Calculated properties

According to G0W0 from HSE06, cristobalite-type BPO4 in I-4 (on the r2SCAN structure) has a calculated band gap of 11.7 eV.

At the RPBE level, GdPd in Cmcm shows a cell length a of 3.852 Å, a b of 10.861 Å and a cell length c of 4.604 Å. When it is measured, a = 3.736, b = 10.55, c = 4.548 Å (diffraction, on the paper's own axes).

At the revPBE+D3 level, orthorhombic FeSi$_2$ shows a volume per atom of 12 Å³ per atom. In the lab, it shows a volume of 12.54 Å³/atom (diffraction).

According to PBE0, BaY$_2$CuO$_5$ in Pnma has a spin magnetic moment of Cu of 0.71 μB. As measured, it has an ordered moment of 0.55 μB (orthorhombic Pnma, for Cu, neutron diffraction).

According to r2SCAN+rVV10, Tl$_2$SnS$_3$ in C2/m has a volume per atom of 27 Å³ per atom. In the lab, it shows a volume of 27.15 Å³/atom (diffraction).

According to r2SCAN+D4, Tl$_2$Hg$_3$S$_4$ in C2/c has a cell length a of 11.640 Å, a b of 6.731 Å, a cell length c of 13.144 Å and a lattice parameter β of 114.57 deg.

At the r2SCANh level, Lu$_5$Si$_3$ in P6$_3$/mcm shows a cell length a of 8.201 Å and a cell length c of 6.142 Å. Experimentally, it has a = 8.21 Å.

According to r2SCAN, Rb$_3$Sb$_2$Br$_9$ in P$\bar{3}$m1 has a cell length a of 7.869 Å and a cell length c of 9.703 Å. In the lab, it shows a = 7.939, c = 9.718 Å (diffraction).

At the r2SCANh level, FeSO$_4$ in Pnma shows a cell length a of 8.704 Å, a b of 6.775 Å and a cell length c of 4.792 Å. As measured, it has a = 8.704, b = 6.801, c = 4.787 Å (293 K, diffraction, on the paper's own axes).

At the PBE0 level, Ca(OH)2 in P-3m1 shows an E$_f$ of -2.0 eV atom⁻¹. Measurements on Ca(OH)2 (P-3m1) find a formation enthalpy of -986.09 kJ/mol, or -2.044 eV/atom (portlandite, 298 K).

At the GLLB-SC level, diamond-cubic Ge in Fd-3m (on the r2SCAN structure) shows a calculated direct gap E$_g$^dir of 0.12 eV.

At the revTPSS level, WB$_4$ in P6$_3$/mmc shows a cell length a of 2.930 Å and a cell length c of 10.970 Å.

At the r2SCAN+U level, Fe2Mo3O8 in P63mc shows a volume per atom of 11 Å³ per atom. Measurements on it find a volume of 11.16 Å³/atom (diffraction).

According to rVV10, Reuss's bound, as under hydrostatic pressure, BaV2O6·H2O in P212121 has a bulk modulus K of 33 GPa.

At the rVV10 level, Ni2NbAl in Fm-3m shows an E$_f$ of -0.4 eV atom⁻¹.

At the revTPSS level, PrB$_6$ in Pm$\bar{3}$m (remark: 4f levels left out) shows a calculated band gap of 0.0 eV.

At the r2SCANh level, NaH in Fm$\bar{3}$m shows an E$_f$ of -0.3 eV atom⁻¹. Experimentally, it has a formation enthalpy of -56.28 kJ/mol (298 K).

According to r2SCAN, hexagonal GeO$_2$ has an E$_f$ of -1.8 eV atom⁻¹. In the lab, GeO2 (P3121) shows a formation enthalpy of -131.7 kcal/mol, or -1.904 eV/atom (quartz type).

According to r2SCAN, fluorite UO$_2$ has a bulk modulus K of 200 GPa. In the lab, it shows a bulk modulus of 207 GPa (uraninite, isothermal, static compression).

According to r2SCAN0, K$_2$EuGeSe$_5$ in P2$_1$/c has a calculated direct gap E$_g$^dir of 3.01 eV. Measurements on it find a band gap of 1.84 eV (monoclinic).

At the BLYP level, Re$_4$Si$_7$ in Cm shows a volume per atom of 15 Å³ per atom.

According to optB88-vdW, Ce3Ga3Ge2O10S3 in P-62c has an E$_f$ of -2.3 eV atom⁻¹.

At the PBE level, GdFe$_3$(BO$_3$)$_4$ in R32 shows a polycrystalline shear modulus G of 48.9 GPa, an orientation-averaged Young's modulus of 133 GPa, an isotropic Poisson's ratio of 0.358, an elastic stiffness coefficient c$_{11}$ of 286 GPa, an elastic stiffness coefficient c$_{12}$ of 166 GPa and an elastic stiffness coefficient c$_{13}$ of 93.6 GPa.

At the B3LYP level, rock-salt RbCl in Fm-3m shows an elastic stiffness coefficient c$_{33}$ of 31.5 GPa, an elastic stiffness coefficient c$_{44}$ of 5.6 GPa and an elastic stiffness coefficient c$_{66}$ of 5.6 GPa. Experimentally, it has a C44 of 4.78 GPa (300 K).